DFT (PBEsol) run on PtZrSn₂S₈, free-standing 2D crystal (remark: doubtful) finished: hole effective mass (harmonic mean over directions) = 0.897 m₀
r²SCAN+rVV10 run on ordered SnSe₁.₇₅S₀.₂₅ in P3m1, substitutional Sb on the Se site (site 3 of 3), 1/21 substitution finished: cell spin magnetic moment = 1 μB, largest local magnetic moment (spin contribution) = 0.202 μB
HSE06 hybrid DFT run on delafossite RhAgO₂ in R-3m finished: computed energy band gap = 2.12 eV [experiment: optical gap 1.7 eV (the onset of absorption, at an unstated temperature, by diffuse reflectance, on a powder in KBr)]
RPBE run on ordered Sn₀.₂₅Si₀.₇₅(100) surface in Pmma, film thickness: 7.9 Å, termination: H finished: E_vac − E_CBM = 3.59 eV
DFT (PBE) run on scandium aluminate(11-20) surface in R3c, 7.6 Å slab finished: computed min. direct gap = 3.736 eV
AM05 run on ordered Cu₂Sb₀.₅As₀.₅ in P4mm, neutral Sb vacancy, 24-atom supercell finished: density of states N(E) averaged over approximately E_F ± 0.4 eV = 0.324 states/eV per atom
DFT-LDA run on ZnMgK₂F₆ in Fm-3m finished: average electron effective mass = 0.50 m₀
optB88-vdW run on In2SeS in R3m, sheet, 1 layer (remark: doubtful) finished: ionization potential = 6.27 eV
DFT (PBEsol) run on Sc3TiN4 in Pm-3m, neutral N vacancy (next to 6 Sc), 32-atom cell, from the pure elements finished: energy of formation = 4.03 eV
PET-MAD-S 1.6 (machine-learned potential) run on PbSi3C4 in P3m1, Ta substituting for Pb, 1 in 4 finished: energy of substitution = -4.68 eV
DFT (PBE) run on Ni₃CoSi₈ in Pm-3m, substitutional Ag on the Ni site, 1/6 substitution finished: cell parameter a = 5.490 Å, mean distance between the dopant and its 8 nearest neighbours = 2.516 Å, lattice volume change on a per-atom basis = 4.758 %
DFT (PBEsol) run on WSSe, neutral S on the W site in a sheet, 36-atom supercell (remark: doubtful) finished: work function = 5.03 eV
DFT-LDA run on ordered RuCl₁.₅Br₁.₅ in Amm2, substitutional S on the Br site (site 1 of 2), 16.7% S-doped (remark: doubtful: the average over energy may be far from the value at the Fermi level itself, and can even change the other way) finished: density of states N(E) averaged over approximately E_F ± 0.4 eV = 0.681 states/eV per atom
LDA (VWN) run on TaSTe in R3m, sheet, 3 layers finished: density of states N(E) averaged over approximately E_F ± 0.2 eV = 0.748 states/eV per atom
RPBE+D3 run on CaPbO₂(100) surface in Pmma, 9.8 Å slab (remark: doubtful: it includes the strain energy of another functional's geometry) finished: surface formation energy = 0.47 J m⁻²
DFT (PBE) run on GeSiN₂O in Cc finished: cell parameter a = 9.211 Å, length of lattice vector b = 5.691 Å, lattice constant c = 5.033 Å, density = 3.644 g/cm3, average nearest-neighbor distance = 1.708 Å, ∠(a, c) of the conventional cell = 90.73 °